| compound | space group | system | experimental value | method | remark | result |
|---|---|---|---|---|---|---|
| Pt5Ni4 | - | thin film exposing the (001) face, thickness ≈ 8 Å, indexed as {210} in the underlying cubic cell | - | PBEsol+DMFT | - | largest paramagnetic-state d-shell local moment at long times 0.555 Bohr magnetons; max. instantaneous d moment 1.072 Bohr magnetons; m*/m_band 1.795 |
| Zr2TiGeO8 | I-4 | neutral Zr self-interstitial, simulation box of 24 atoms | - | TASK | - | net spin magnetization integrated over the cell 0.000 Bohr magnetons; maximum site-projected spin moment 0.903 Bohr magnetons |
| Ta2RuSi2 | C2/m | (001) surface, 7.9 Å film | - | PBEsol | - | electronic density of states near the Fermi level (within about 0.2 eV) 0.886 states/eV per atom |
| V4Pd | Fmmm | (100) face, 7.7-Å-thick slab | - | PBEsol | - | E_vac − EF 4.00 eV |
| lithium niobate-type magnesium metatitanate | - | (11-20) face, 7.6-Å-thick slab | - | LDA | - | E_vac − E_CBM 4.22 eV |
| TaIr2RuSi2 | I4mm | - | - | HISS | - | ΔH_mix relative to TaRu3Si2 (P4/mmm) and TaIr3Si2 (P4/mmm) -131.9 meV atom⁻¹ |
| Ce2N2Se | P-3m1 | (10-11) face, 12.1-Å-thick slab | - | HSE06 | - | average nearest-neighbor distance ⟨dNN⟩ 2.332 Å; distance between the top and bottom atomic planes of the slab 10.85 Å; minimum atomic pair distance r_min 2.026 Å |
| NbSn2 | I4/mcm | (100) face, 10.3-Å-thick slab | - | HSE06 | doubtful: it includes the strain energy of another functional's geometry | γ_surf 1.78 J/m2 |
| PbCd3S4 | Cm | N atom occupying a S lattice site (next to 3 Cd), 1 out of 16 | - | HSE06 | - | calculated largest spacing between adjacent energy levels near the Fermi level 1.230 eV; calculated gap between the highest occupied and lowest unoccupied levels 1.230 eV; net spin magnetization integrated over the cell 1 Bohr magnetons; maximum site-projected spin moment 0.575 Bohr magnetons |
| SrMgZn2 | R-3m | (11-20) face, 6.9-Å-thick slab | - | PBEsol | - | E_vac − EF 3.53 eV |
| Na2GaF5 | C2/m | - | - | HSE06 | - | calculated E_gap 7.74 eV |
| ordered Hf0.5Zr0.5S1.75Se0.25 | Cm | 2D slab, 1L | - | PET-OMAD-S+D3(BJ) (machine-learned potential) | - | cleavage energy Ecl 0.67 J/m2 |
| indium bismuthide | Pmmn | - | - | r²SCAN | - | electronic density of states near the Fermi level (within about 0.2 eV) 0.428 states/eV per atom; average electron speed at the Fermi level 11.04 10⁵ m/s |
| KNaPH | P3m1 | - | - | PBEsol | - | isotropic shear modulus μ (Hill approximation) 9.55 GPa; modulus of elasticity (Hill average) 24.45 GPa; single-crystal elastic constant C11 46.59 GPa; single-crystal elastic constant C12 19.15 GPa; single-crystal elastic constant C13 4.10 GPa; single-crystal elastic constant C33 29.03 GPa |
| Cr4GeC2As | P-6m2 | (11-20) face, 4.4-Å-thick slab | - | PET-OMat-S (machine-learned potential) | - | γ_surf 1.98 J/m2 |
| beta-indium monoselenide | - | Al atom occupying an In lattice site, 1 out of 16 | undoped InSe (P63/mmc): band gap 1.27 eV (300 K, optical absorption) | HISS | - | calculated largest spacing between adjacent energy levels near the Fermi level 1.639 eV; calculated gap between the highest occupied and lowest unoccupied levels 1.639 eV |
| Ni6Zn2N | Fm-3m | - | - | PBEsol | - | mean atomic volume 10.4 A^3/atom |
| CaMgGe | Pnma | (100) face, 14.8-Å-thick slab | - | optB86b-vdW | - | E_vac − E_CBM 2.31 eV |
| BeHgZnS3 | Imm2 | (100) face, 3.7-Å-thick slab | - | PBEsol | - | E_vac − E_CBM 3.55 eV |
| Rb2FeH4 | I4/mmm | - | - | r²SCAN | doubtful | E_f 0.04 eV per atom |
| Ti3Cu2Ga | P4/mmm | (110) surface, 7.9 Å film | - | r²SCAN | - | γ_surf 1.82 J/m2 |
| HfSn3O8 | P2 | neutral H interstitial, 24-atom cell, chemical potentials of the pure elements | - | PBEsol | - | ΔEf 0.89 eV |
| PdTa2Te6 | C2/m | neutral Ta vacancy, 27-atom cell, chemical potentials of the pure elements | - | PET-OMAD-S (machine-learned potential) | doubtful: it includes the strain energy of another functional's geometry | ΔEf 3.01 eV |
| Ba3Tb2O5Cl2 | I4/mmm | Br substituting for Cl, 1 in 4 | - | PET-OMat-S (machine-learned potential) | - | substitutional energy 0.59 eV |